Experimentally, InTe (Fm-3m) has a volume of 29.22 Å³/atom (diffraction).
Q: What does PBE+D3(BJ) give for InTe [P63/mmc]?
A: The mean atomic volume is 29.8 Å³/atom.